Simulation summary

| formula | symmetry | case | theory | remark | result | lab value |
|---|---|---|---|---|---|---|
| CdHgSSe(11-20) surface | R3m, no. 160 | 4.2 Å film | PET-OMat-S (machine-learned potential) | - | surface energy 0.16 J/m² | - |
| rhombohedral indium oxide(0001) surface | - | 9.7 Å film | PET-OMat-S (machine-learned potential) | - | surface energy 1.04 J/m² | - |
| C$_3$Nb$_2$Ta$_2$ | R3m, no. 160 | - | DFT (PBEsol) | - | lattice constant a 3.110 Å; lattice constant c 30.52 Å | - |
| LiAlS2 | R3m | (11-20) surface, 3.8 Å film | PBE+D3(BJ) | doubtful: it includes the strain energy of another functional's geometry | surface energy 0.34 J/m² | - |
| MoSSe | R3m, no. 160 | $\mathrm{Cl_{S}}$, under -3% of biaxial strain in the (0001) plane (on the ordered crystal's own axes), 6.25% Cl | GFN1-xTB (tight binding) | - | calculated widest gap near the Fermi level 0.959 eV; calculated gap between filled and empty levels 0.000 eV | MoSSe (P3m1): band gap 1.96 eV (film, 1 layer, 13 K, scanning tunnelling spectroscopy) |
| ordered Hf$_{0.5}$Zr$_{0.5}$S$_2$ | C2/m, no. 12 | 2D slab, 1 layer | r2SCAN+D3(BJ) | - | mean distance to the nearest neighbour 2.542 Å; height between the outermost atoms 2.881 Å; lattice constant a 3.652 Å; lattice constant b 6.324 Å | - |
| S$_4$SnTi | P-3m1, no. 164 | $\mathrm{Cl_{S}}$ (next to 3 Sn), 6.25% Cl | PBE+D3(BJ) | - | lattice constant a 3.535 Å; lattice constant c 11.31 Å; mean distance from the doped site to its 3 nearest neighbours 2.702 Å; change in volume per atom -0.137 % | - |
| rutile magnesium fluoride(001) surface | P4$_2$/mnm, no. 136 | 4.6 Å film | DFT (r2SCAN) | - | electron affinity 1.44 eV | - |
| iron tetraboride | - | (010) thin film, about 8 Å thick, with P for the outermost B | DFT (PBEsol) | - | density of states within about 0.2 eV of the Fermi level 0.386 states/eV per atom; spin polarisation near the Fermi level -19.61 %; largest spin moment on one atom 0.862 μB | - |
| PPbTe$_3$ | - | 2D slab | HSE06@PBE | - | calculated widest gap near the Fermi level 1.659 eV; calculated gap between filled and empty levels 1.659 eV | - |
| wurtzite AlAs | P63mc | (10-10) surface, 13.9 Å film | DFT (PBE) | - | electron affinity 3.68 eV | AlAs (zincblende, F-43m): electron affinity 3.5 eV (298 K) |
| IMnSbSe$_2$ | C2/m, no. 12 | - | SCAN | - | net magnetic moment 1.00 μB per atom | - |
| Ge2N2O | Cmc21 | - | MACE-MPA-0+D3(BJ) (machine-learned potential) | - | volume 13.8 Å³ per atom | volume 13.68 Å³/atom (diffraction) |
| rutile TiO2 | P42/mnm | Pd substituting for Ti, 25% Pd | r2SCAN0 | - | calculated widest gap near the Fermi level 2.816 eV; calculated gap between filled and empty levels 2.816 eV | undoped TiO2 (rutile, P42/mnm): band gap 3.02 eV |
| L21 FeRu$_2$Sn(110) surface | - | 4.3 Å film | DFT (PBEsol) | - | mean distance to the nearest neighbour 2.508 Å; distance between the film's outermost nuclei 2.954 Å; shortest distance between two atoms 2.430 Å | - |
| β-manganese dioxide | P4$_2$/mnm, no. 136 | - | DFT (PBE) | not the ground state | largest spin moment on one atom 2.423 μB | ordered moment 2.34 μB (for Mn) |
| AlInNSb | R3m, no. 160 | $\mathrm{V_{N}}^{0}$, 28-atom cell | DFT (PBE) | - | mean outward shift of the defect site's first shell of neighbours -0.960 Å; largest shift of a host atom 0.960 Å | - |
| InAlPSb | Pm | - | DFT (PBE) | doubtful: it includes the strain energy of another functional's geometry | formation energy -0.19 eV per atom | - |
| rhombohedral antimony(0001) surface | R-3m, no. 166 | 14.7 Å film | DFT (PBE) | doubtful: it includes the strain energy of another functional's geometry | surface energy 0.12 J/m² | - |
| c-silicon | - | $\mathrm{V_{Si}}^{0}$, 32-atom cell | DFT (PBE) | doubtful: the moment doesn't fit the electron count, so bands are partly filled on this k-mesh | net spin moment of the cell 0.664 μB; largest spin moment on one atom 0.039 μB | - |
| Al$_4$AsGa$_4$P$_7$ | P3m1, no. 156 | $\mathrm{Ga_{Al}}^{0}$ (site 1 of 4), 48-atom cell, from the pure elements | MACE-MPA-0 (machine-learned potential) | - | formation energy 0.40 eV | - |
| ordered In$_{0.5}$Al$_{0.5}$P(11-20) surface | R3m, no. 160 | 4.0 Å film | DFT (r2SCAN) | - | mean distance to the nearest neighbour 2.365 Å; distance between the film's outermost nuclei 2.704 Å; shortest distance between two atoms 2.283 Å | - |
| ordered BaI$_{0.25}$Cl$_{1.75}$ | Pm, no. 6 | $\mathrm{V_{Cl}}^{0}$ (site 6 of 7), 24-atom cell, from the pure elements | PET-OMat-S+D3(BJ) (machine-learned potential) | - | formation energy 4.52 eV | - |
| L12 FeCu3 | Pm-3m | - | DFT-LDA | not the ground state; doubtful | density of states within about 0.4 eV of the Fermi level 1.168 states/eV per atom; spin polarisation near the Fermi level -79.26 % | - |